Compound  Symmetry  System  experiment  Method  Remark  Result
La4InGa2  R-3m  (10-11) surface, 13.4 Å film  -  r2SCAN  -  density of states N(E) averaged over approximately E$_{F}$ ± 0.2 eV 0.779 states/eV per atom
(010)-oriented monoclinic ZnSnAsSb surface  Cc, no. 9  12.9 Å slab  -  HSE06  -  calculated direct gap E$_{g}$,dir 1.092 eV
(110)-oriented cubic ScAuAgGa surface  F-43m, no. 216  6.9 Å slab  -  vdW-DF  -  calculated bandgap 0.0 eV
triclinic NaAgCl$_{6}$  P-1, no. 2  point defect V$_{\mathrm{Cl}}^{0}$ (3-fold site), periodic cell with 32 atoms  -  rVV10  -  net spin magnetisation per cell 1 μB; maximum site-projected spin moment 0.300 μB
hexagonal Ni$_{3}$In  P6$_{3}$/mmc, no. 194  -  band gap 0 eV (a metal, no gap)  PBEsol  -  calculated bandgap 0.0 eV
orthorhombic TiTaCo$_{4}$Pt$_{2}$  Pmm2, no. 25  point defect V$_{\mathrm{Co}}^{0}$ (site 1 of 4), periodic cell with 32 atoms  -  r2SCAN  doubtful  average outward movement of the atoms coordinating the defect site -0.003 Å; largest displacement of a host atom 0.062 Å
B20 iron monosilicide  -  point defect Ir$_{\mathrm{Si}}$, doped with 6.25% iridium  -  HLE17  doubtful: the moment doesn't fit the electron count, so bands are partly filled on this k-mesh  calculated ε(lowest unoccupied) − ε(highest occupied) 0.000 eV
(100)-oriented tetragonal Nb$_{6}$VPt surface  I4/mmm, no. 139  11.4 Å slab  -  HSE06  -  calculated bandgap 0.0 eV
tetragonal ScGeSe  P4/nmm, no. 129  point defect Y$_{\mathrm{Sc}}$, doped with 25% yttrium  -  v2-sregTM  -  density of states N(E) averaged over approximately E$_{F}$ ± 0.4 eV 0.393 states/eV per atom
tetragonal SrIr$_{2}$In$_{2}$  I4/mmm, no. 139  -  -  r2SCAN+SOC  -  density of states N(E) averaged over approximately E$_{F}$ ± 0.4 eV 0.508 states/eV per atom
triclinic GaPb$_{5}$STe$_{5}$  P1, no. 1  well-separated dopants  -  PBEsol  doubtful: the reference from which the result counts may be unsound  pair association energy (negative favors association) -0.262 eV
(100)-oriented tetragonal Fe$_{4}$CoPt$_{3}$ surface  I4/mmm, no. 139  3.8 Å slab  -  HISS  -  calculated bandgap 0.0 eV
rhombohedral BiGaO$_{3}$  R-3, no. 148  -  -  PBEsol  doubtful: it relaxed to a cell whose proportions differ from the given one's by over 8%; without LO-TO splitting  ω$_{max}$(Γ) 678 cm⁻¹
Y2IrNi3Ga4  P-4m2  neutral Ga vacancy (site 3 of 3), 30-atom cell, from the pure elements  -  r2SCAN  doubtful: it includes the strain energy of another functional's geometry  energy of formation 2.0 eV
SrMgZn  P4/nmm  -  -  HSE06  -  calculated bandgap 0.0 eV
monoclinic Eu$_{2}$Ca$_{4}$Sn$_{3}$Pb$_{5}$  C2, no. 5  -  -  HSE06  -  total magnetic moment per atom 1.0 μB/atom
tetragonal Mn$_{2}$Co$_{4}$Au$_{2}$N  I4/mmm, no. 139  -  -  SevenNet-l3i5 (machine-learned potential)  -  E$_{f}$ 0.0 eV atom⁻¹
CrB-type manganese monoboride  -  point defect Co$_{\mathrm{Mn}}$, substitution level 1/12  -  HISS  -  density of states N(E) averaged over approximately E$_{F}$ ± 0.4 eV 0.254 states/eV per atom; spin polarization near the Fermi level -7.82 %; net spin magnetisation per cell 37.66 μB; maximum site-projected spin moment 3.638 μB
tetragonal ordered Sc$_{0.25}$In$_{0.5}$Al$_{0.25}$N  I-4, no. 82  -  -  HSE06  -  calculated direct gap E$_{g}$,dir 2.987 eV
(100)-oriented monoclinic Ru$_{2}$Rh$_{3}$Pt$_{4}$ surface  C2/m, no. 12  21.8 Å slab  -  HSEsol  -  vacuum work function 5.1 eV
tetragonal Mg$_{2}$YSi$_{2}$  P4/mmm, no. 123  point defect V$_{\mathrm{Y}}^{0}$, periodic cell with 30 atoms  -  r2SCAN  -  average outward movement of the atoms coordinating the defect site 0.004 Å; largest displacement of a host atom 0.067 Å
Hf2TaSe4Te2  C2/m  -  -  r2SCAN+D3(BJ)  -  length of lattice vector a 14.39 Å; lattice parameter b 3.727 Å; cell length c 9.394 Å; mass per unit volume 7.779 g/cm^3; mean NN distance 2.666 Å; conventional unit-cell parameter β 110.0 °
(100)-oriented tetragonal Hg$_{2}$ZnSTe$_{2}$ surface  I-4m2, no. 119  10.9 Å slab  -  HSE06  -  E$_{vac}$ − E$_{VBM}$ 5.5 eV
rhombohedral rubidium hexafluororuthenate(V)  R-3m, no. 166  (11-20) face, 3.9 Å slab  -  SevenNet-0 (machine-learned potential)  -  specific surface energy 0.1 J m-2